When Al2ZnGeN4 (space group #121) is calculated with DFT (r2SCAN), the ΔHf is -0.97 eV per atom.

When the (10-14) facet of ordered MgSe0.5S0.5 (space group #166) is calculated with DFT (r2SCAN), the surface energy per unit area is 0.43 J/m2.

We ran r²SCAN+U on NiP4O11 (space group #2) (remark: the magnetic order is undecided) and found that its maximum on-site magnetic moment is 1.76 μB, its net magnetization is 0.12 T and its energy by which FM order is favored over the best competing order is 0.0 meV per magnetic atom.

We ran DFT (PBEsol) on Al3Fe8 (space group #166) and found that its ΔHf is -0.18 eV per atom.

When AlZn2Sr2 (space group #71) is calculated with DFT (r2SCAN), the V/N is 26.5 A^3/atom.

We ran the study of a defect (r²SCAN, against HSE06's band edges) on Cl on Se's site in ZnAlAsSe (space group R3m) and found that its defect formation energy (DFE) with EF at the center of the band gap, under defect-favoring growth conditions is 0.64 eV.

When ordered Mg0.5Hg0.5Te (space group #160) is calculated with HSE06+D3, the net magnetization is 0.00 μ_B/atom.

When the (010) surface of ScInTe3 (space group Cmc21) is calculated with r²SCAN+rVV10, the electron affinity χ from a semilocal functional is 4.54 eV and the semilocal ionisation potential IP = E_vac − EV is 5.15 eV.

When TaNaN2 (space group #166) is calculated with G0W0@r²SCAN (with r²SCAN's spin-orbit coupling added), the calculated direct bandgap Eg,dir (G0W0 with SOC) is 2.86 eV and the calculated ΔEg (direct minus fundamental, SOC-corrected G0W0) is 0.61 eV.

When Sn2ZrO6 (space group #60) is calculated with DFT (r2SCAN), the V/N is 12.1 A^3/atom.

When rocksaline MoMgN2 is calculated with DFT (PBEsol), the calculated electronic band gap is 0.73 eV.

Measurements on AlO2H (Pnma) find a shear modulus of 117.2 GPa (by Brillouin spectroscopy, on a single crystal). When diaspore (AlO2H) is calculated with DFT (r2SCAN), the G-modulus is 121 GPa and the E-modulus is 289 GPa.

When Cu3Li2Ge (space group #166) is calculated with r²SCAN+rVV10, the V/N is 13.6 A^3/atom.

We ran r²SCAN+rVV10 on neutral v_S in CdDy2S4 (space group #227) (sulfur chemical potential at its upper limit) and found that its energy of formation is 3.94 eV.

We ran DFT (r2SCAN) on NaNi6Ge4 (space group P-6m2) and found that its r2SCAN adsorption energy of H relative to that of CO is 1.45 eV.

We ran G0W0@r²SCAN (with r²SCAN's spin-orbit coupling added) on InSiSe3 (space group P-31m) and found that its calculated direct bandgap Eg,dir (G0W0 with SOC) is 2.05 eV and its calculated ΔEg (direct minus fundamental, SOC-corrected G0W0) is 0.37 eV.

When SnCdLi2 (space group #225) is calculated with r²SCAN+rVV10, the elongation of the equilibrium morphology is 1, the ECS flatness is 1, the average surface energy of the equilibrium crystal shape is 0.70 J/m2, the E_f of a 5 nm nanoparticle is -0.225 eV per atom and the sphericity Ψ of the equilibrium particle shape is 0.95.

We ran DFT (r2SCAN) on SnTi3 (space group #63) and found that its G-modulus is 50 GPa and its E-modulus is 131 GPa.

We ran DFT (r2SCAN) on Zr2ScSb (space group #131) (remark: the magnetic order is undecided) and found that its maximum on-site magnetic moment is 0.07 μB, its net magnetization is 0.01 T, its absolute spin polarisation at the Fermi level is 0.00 % and its energy by which FM order is favored over the best competing order is 0.0 meV per magnetic atom.

We ran DFT (r2SCAN) on OsMo2Ti8 (space group #12) and found that its ΔHf is -0.18 eV per atom.

When half-Heusler SnNiTh is calculated with DFT (r2SCAN), the calculated electronic band gap is 0.45 eV.

When BaNd2ZnO5 (space group I4/mcm) is calculated with DFT (r2SCAN), the incompressibility is 129 GPa.

When the (11-21) surface of Ag5In2O6 (space group P-31m) is calculated with DFT (r2SCAN), the adsorption energy of OOH calculated with the r²SCAN functional is 4.34 eV.

When CdSnBiAs (space group Cc) is calculated with r²SCAN+rVV10, the incompressibility is 43 GPa.